DFT results

r2SCAN meta-GGA run on trigonal NaFe2Al3O9 (space group P-3) finished: energy of formation = -2.4 eV/atom
r2SCAN meta-GGA run on tetragonal CsIr2SbAs (space group P4/nmm) finished: energy of formation = -0.5 eV/atom
r2SCAN meta-GGA run on Ti4Mn3Cu (space group Im-3m), no spin finished: energy of formation = -0.1 eV/atom
r2SCAN meta-GGA run on tetragonal Mo2ReO6 (space group P42/mnm) finished: energy of formation = -1.9 eV/atom
r2SCAN meta-GGA run on cubic ThTl3 (space group Pm-3m) finished: energy of formation = -0.2 eV/atom
HSE06 hybrid DFT run on AlOCl (space group Pmmn) finished: energy of formation = -2.5 eV/atom; vs observed: formation enthalpy -794.8 kJ/mol (powder, 298 K, solution calorimetry)
r2SCAN meta-GGA run on ReCoB (space group Pnma) finished: energy of formation = -0.2 eV/atom
r2SCAN meta-GGA run on trigonal NaNi3O6 (space group P-31m) finished: energy of formation = -1.2 eV/atom
r2SCAN meta-GGA run on cubic InMo4S8 (space group F-43m) finished: energy of formation = -0.9 eV/atom
r2SCAN+D4 run on monoclinic As2O3 (space group Pc) finished: energy of formation = -1.0 eV/atom; vs observed: As2O3 (phase not stated): formation enthalpy -157 kcal/mol (298 K)
r2SCAN meta-GGA run on orthorhombic EuB2O3F2 (space group Pnc2) finished: energy of formation = -3.1 eV/atom
r2SCAN meta-GGA run on tetragonal AcCrAsH (space group P4/nmm) finished: energy of formation = -0.9 eV/atom
DFT (PBE) run on tetragonal Cr4Rh3Ge (space group P4/mmm) finished: energy of formation = -0.2 eV/atom
r2SCAN+U run on rhombohedral LiNiF3 (space group R-3) finished: energy of formation = -2.6 eV/atom
r2SCAN+rVV10 run on LiBeN (space group P63/mmc) finished: energy of formation = -1.0 eV/atom
r2SCAN meta-GGA run on cubic La3Zn (space group Pm-3m) finished: energy of formation = -0.1 eV/atom